Simulation summary

L12 Co₃Ta [Pm3̄m, no. 221]; r²SCAN; volume: 11.8 Å³/atom [experiment: volume = 12.36 Å³/atom (diffraction)]
monoclinic Hf₆SbTe [C2, no. 5]; r²SCAN; volume: 22.1 Å³/atom
trigonal Ga₅La₃SiO₁₄ [P3, no. 143]; r²SCAN; volume: 12.8 Å³/atom
tetragonal AlLiH₄ [I4̄, no. 82]; r²SCAN; volume: 15.4 Å³/atom [experiment: AlLiH4 (P21/c): volume = 11.47 Å³/atom (diffraction)]
orthorhombic ZnLi₂I₄ [Pnma, no. 62]; r2SCAN+rVV10; volume: 31.0 Å³/atom [experiment: volume = 31.79 Å³/atom (diffraction)]
orthorhombic NiScP [Pnma, no. 62]; r²SCAN; volume: 13.8 Å³/atom
monoclinic SnBO₂F [C2, no. 5]; r2SCAN+rVV10; volume: 14.6 Å³/atom
YBi(AsO4)2 [I-4m2]; HSE; volume: 13.7 Å³/atom
tetragonal Nb₂Ba₃O₇ [I4/mmm, no. 139]; GGA-PBEsol; volume: 14.8 Å³/atom
monoclinic Y₄CI₅ [C2/m, no. 12]; r2SCAN+rVV10; volume: 30.4 Å³/atom
monoclinic FeTlSe₂ [C2/m, no. 12]; r2SCAN+rVV10; volume: 25.9 Å³/atom [experiment: volume = 25.75 Å³/atom (diffraction)]
Zr6FeSb2 [P-62m]; r²SCAN; volume: 21.5 Å³/atom
hexagonal CuSrSi [P6₃/mmc, no. 194]; r²SCAN; volume: 22.6 Å³/atom
cubic Sn₃Ba [Pm3̄m, no. 221]; r²SCAN; volume: 30.6 Å³/atom [experiment: Sn3Ba (P63/mmc): volume = 30.93 Å³/atom (120 K, diffraction)]
tetragonal InCeNSe₂ [P4/nmm, no. 129]; r²SCAN; volume: 21.9 Å³/atom
monoclinic CrCo₂O₆ [C2/m, no. 12]; r²SCAN; volume: 9.3 Å³/atom
Sc2Zr2MoTc7 [Pmmm]; r²SCAN; volume: 16.3 Å³/atom
monoclinic TiLuNa₃O₅ [C2, no. 5]; HSE; volume: 12.0 Å³/atom
CaNb2B6 [P6/mmm]; r²SCAN; volume: 10.0 Å³/atom
tetragonal Co₄NbYB₄ [P4/mmm, no. 123]; r²SCAN; volume: 10.6 Å³/atom
orthorhombic InSr₃As₃ [Pnma, no. 62]; r²SCAN; volume: 29.7 Å³/atom
NaAlP2S6 [Fdd2]; r²SCAN; volume: 23.6 Å³/atom
monoclinic RbSeO₂F [Cm, no. 8]; r²SCAN; volume: 18.4 Å³/atom
rhombohedral CsGaSe₂O₆ [R3̄m, no. 166]; r²SCAN; volume: 16.7 Å³/atom [experiment: CsGaSe2O6 (C2/m): volume = 16.47 Å³/atom (173 K, diffraction)]
orthorhombic NiLi₂H₅ [Imm2, no. 44]; GGA-PBEsol; volume: 8.4 Å³/atom
cubic Ti₃ZrC₄ [Pm3̄m, no. 221]; r²SCAN; volume: 10.9 Å³/atom
rhombohedral BiHgLi₅ [R3m, no. 160]; r²SCAN; volume: 18.4 Å³/atom
NiZrGe half-Heusler; HSE; volume: 16.6 Å³/atom
orthorhombic LuLiC [Pnma, no. 62]; r2SCAN+D4; volume: 14.4 Å³/atom
NiAs-type TiSe; r²SCAN; volume: 18.1 Å³/atom [experiment: volume = 17.06 Å³/atom (diffraction)]
trigonal YLi₃Sb₂ [P3̄m1, no. 164]; r²SCAN; volume: 21.4 Å³/atom
monoclinic Cd₂P₃I [C2/c, no. 15]; r2SCAN+rVV10; volume: 23.8 Å³/atom [experiment: Cd2P3I (Cc): volume = 23.74 Å³/atom (diffraction)]